DFT results

Crystal; Symmetry; Case; experiment; Functional; Remark; Bulk modulus [GPa]
ordered Si0.5Ge0.5S2; Pc; 2/2 SL; -; r2SCAN; -; 27
FeNi4Pt; Amm2; -; -; PET-OMat-S (machine-learned potential); -; 183
PuGaSn; P6/mmm; 1/1 SL; -; PET-OMat-S (machine-learned potential); -; 57
rock-salt TaC; Fm-3m; -; bulk modulus = 344 GPa (room-temperature experiment of Brown et al. 1966); HSE06; -; 353
1T-TaSe2; -; -; TaSe2 (phase not stated): bulk modulus = 44 GPa; BEEF-vdW; -; 20
ZrPtCuIn; P4_2/mmc; -; -; MACE-MPA-0 (machine-learned potential); -; 138
HfMn2Co2Zn; P-4m2; 2/2 SL; -; r2SCAN; doubtful; 61
ordered Mo0.75W0.25Te0.5S0.5Se; Pm; 2/2 SL; -; MACE-MPA-0+D3(BJ) (machine-learned potential); -; 55
Au2In3; P-3m1; -; -; PET-OMat-S (machine-learned potential); -; 50
FeCo2Pt2Pd3; P4/nmm; 2/2 SL; -; EAM (force field); -; 215
Cr4AlGa; P4/mmm; 1 + 1 superlattice; -; PBEsol; doubtful; 184
ordered Sc2In0.5Ga0.5S; P-6m2; 1/1 SL; -; SevenNet-l3i5 (machine-learned potential); -; 90
CaLaCu2Si2Ge2; Cm; 2/2 SL; -; PET-OMat-S (machine-learned potential); -; 77
ordered FrZn0.5Cd0.5As; P-6m2; 2/2 SL; -; HSE06; -; 28
BaLi2O2; I4_1/amd; -; -; MACE-MPA-0 (machine-learned potential); -; 56
Sc2MnFeCoAl; P2/m; 2/2 SL; -; PET-OMat-S (machine-learned potential); -; 85
Cu3Ru3Ir2; P-3m1; 2 + 2 superlattice; -; PET-OMAD-S (machine-learned potential); -; 249
NbW2Al; P4/mmm; -; -; PET-MAD-S 1.6 (machine-learned potential); -; 220
LaScAl2O6; P4/mmm; 1/1 SL; -; MACE-MPA-0 (machine-learned potential); -; 199
TiMgGa; P6_3/mmc; -; -; PBEsol; -; 91
GdInAl2; P4/mmm; -; -; PET-OMat-S (machine-learned potential); -; 68
La2Cu2Zn4SiGe; Pmm2; 1 + 1 superlattice; -; PET-OMat-S (machine-learned potential); -; 81
AgGaSe2; P-4m2; -; AgGaSe2 (chalcopyrite, I-42d): bulk modulus = 54.8 GPa; optPBE-vdW; -; 49
VPdAu; Pmmn; 2 + 2 superlattice; -; SevenNet-l3i5 (machine-learned potential); -; 182
SrNi3; R-3m; -; -; PET-OMat-S (machine-learned potential); -; 73
Ta2VRu; P4/mmm; -; -; PET-OMat-S (machine-learned potential); -; 222
LiPdCu6; P4/mmm; 1/1 SL; -; PBEsol; -; 139
CaPd2Al; Pmmn; -; -; MACE-MPA-0 (machine-learned potential); -; 44
PdTeSe; P3m1; 1/1 SL; -; HSE06+D3(BJ); -; 89
clausthalite (PbSe); -; -; bulk modulus = 54 GPa (cubic, from elastic constants); r2SCAN+rVV10; -; 54
Au4TiCu; Amm2; 1/1 SL; -; EAM (force field); -; 145
Cs2Cd2PSb; P4mm; -; -; PET-OMat-S (machine-learned potential); -; 16